HSE06+D3 predicts that Hg<sub>4</sub>Se<sub>3</sub>S<sub>5</sub>O<sub>28</sub> [P1] has a formation energy of -0.88 eV per atom.
DFT (r2SCAN) predicts that α-AlAgO<sub>2</sub> has a formation energy of -2.18 eV per atom.
DFT (r2SCAN) gives SnZnF<sub>4</sub> [C2/c] a formation energy of -2.44 eV per atom.
r2SCAN+rVV10 gives Cu<sub>5</sub>Cs<sub>3</sub>O<sub>4</sub> [C2/m] a formation energy of -0.95 eV per atom.
DFT (r2SCAN) gives Rb2SnTeO6 [P-1] a formation energy of -1.62 eV per atom.
DFT (r2SCAN) gives LuKO<sub>2</sub> [R-3m] a formation energy of -3.02 eV per atom.
DFT (r2SCAN) predicts that CeNiGa2 [Cmcm] has a formation energy of -0.61 eV per atom.
r2SCAN+rVV10 predicts that Na<sub>5</sub>TeCl<sub>3</sub> [Cm] has a formation energy of -1.67 eV per atom.
DFT (r2SCAN) predicts that GaCsH<sub>2</sub> [Pnma] has a formation energy of -0.31 eV per atom.
r2SCAN+rVV10 predicts that Sc<sub>2</sub>CBr<sub>2</sub> [R-3m] has a formation energy of -1.52 eV per atom.
DFT (r2SCAN) predicts that RbBiF4 [P4/mmm] has a formation energy of -2.74 eV per atom.
DFT (r2SCAN) predicts that SnAg<sub>2</sub>Cs<sub>2</sub>S<sub>4</sub> [P4<sub>2</sub>/mcm] has a formation energy of -0.77 eV per atom.
HSE06+D3 gives PbAsO<sub>3</sub>Br [R-3] a formation energy of -1.24 eV per atom.
DFT (r2SCAN) gives LaCoGa2Ge [I4mm] a formation energy of -0.54 eV per atom.
DFT (r2SCAN) predicts that herzenbergite (SnS) has a formation energy of -0.41 eV per atom. When it is measured, the formation enthalpy is -100 kJ/mol (298 K).
DFT (r2SCAN) predicts that CsCl-type IrZr has a formation energy of -0.84 eV per atom.
DFT (r2SCAN) predicts that Th<sub>2</sub>CeO<sub>6</sub> [P-3m1] has a formation energy of -4.03 eV per atom.
r2SCAN+rVV10 predicts that Mo4CdB4 [P-4m2] has a formation energy of -0.42 eV per atom.
DFT (r2SCAN) gives AlWReO8 [P21/m] a formation energy of -2.27 eV per atom.
r2SCAN+D4 gives Al2TeSe [P21/m] a formation energy of -0.61 eV per atom.
DFT (r2SCAN) gives Ca<sub>2</sub>O<sub>3</sub>H<sub>2</sub> [P-3m1] a formation energy of -2.33 eV per atom.
hybrid DFT (HSE06) predicts that ZnTe has a formation energy of -0.62 eV per atom. In experiments on ZnTe (F-43m), the formation enthalpy is -120 kJ/mol, or -0.61 eV/atom (298 K, thermochemical tables).
r2SCAN+rVV10 predicts that Tc<sub>2</sub>H [P-3m1] has a formation energy of -0.10 eV per atom.
r2SCAN+rVV10 gives Th2COF2 [P-4m2] a formation energy of -3.12 eV per atom.
BEEF-vdW gives SrN<sub>2</sub> [I4/mmm] a formation energy of -0.51 eV per atom.
r2SCAN+D4 gives CdCl<sub>2</sub> [C2/m] a formation energy of -1.41 eV per atom. In experiments on CdCl2 (trigonal, R-3m), the formation enthalpy is -392 kJ/mol.
DFT (r2SCAN) predicts that Al<sub>2</sub>Pt<sub>2</sub>Ba [I4/mmm] has a formation energy of -1.00 eV per atom.
DFT (r2SCAN) predicts that NiPdF4 [Cmmm] has a formation energy of -1.82 eV per atom.
DFT (r2SCAN) predicts that CuS<sub>2</sub> [Pnnm] has a formation energy of -0.19 eV per atom.
DFT (r2SCAN) gives Al<sub>4</sub>Ni<sub>7</sub>Nb<sub>4</sub> [P-43m] a formation energy of -0.41 eV per atom.
r2SCAN+rVV10 gives Pt<sub>3</sub>Sr<sub>2</sub>Ba [Cmcm] a formation energy of -0.84 eV per atom.
DFT (r2SCAN) gives K<sub>3</sub>Br<sub>2</sub>Cl [I4/mmm] a formation energy of -2.07 eV per atom.